## tetragonal Sr3HfMn2O9 [P4mm, no. 99], (001) biaxial strain, ε = -1.5%
r²SCAN results
average volume per atom: 11.9 Å^3/atom

## tetragonal BaCdBiF [P4/nmm, no. 129], +2% [001] uniaxial strain
PET-MAD-S 1.6 (machine-learned potential) results
average volume per atom: 27.2 Å^3/atom

## orthorhombic Sn2GeSiO8 [Cmm2, no. 35], under uniaxial strain of -4.5% in the [001] direction, other dimensions fixed
PBEsol results
nearest-neighbor distance averaged over all atoms: 1.839 Å
minimum first-shell distance around O: 1.760 Å
maximum first-shell O–neighbour separation r_max: 2.012 Å

## orthorhombic InGa2Sb3 [Imm2, no. 44], (001) biaxial strain, ε = -1%
PBEsol results
maximum first-shell Sb–neighbour separation r_max: 2.810 Å
out-of-plane strain ε⊥ for the (001) orientation: 0.966 %

## cubic perovskite CaTiO3
rigid-ion Morse (force field) results
average volume per atom: 11.4 Å^3/atom
experiment: CaTiO3 (Pnma): volume = 11.18 Å³/atom (diffraction)

## rhombohedral Pb6PAs3 [R-3m, no. 166]
PET-MAD-S 1.6 (machine-learned potential) results
elastic stiffness c44: 5.77 GPa

## tetragonal LaCuPS [P4/nmm, no. 129]
MACE-MPA-0 (machine-learned potential) results
remark: without LO-TO splitting
ω_max(Γ): 305 cm-1

## GaAl3N4 [Cm], -0.75% biaxial strain in the (001) plane
PBEsol results
a-axis lattice constant: 11.36 Å
unit-cell parameter b: 3.107 Å
cell length c: 5.429 Å
density ρ: 4.053 g/cm³
nearest-neighbor distance averaged over all atoms: 1.891 Å
minimum first-shell distance around N: 1.878 Å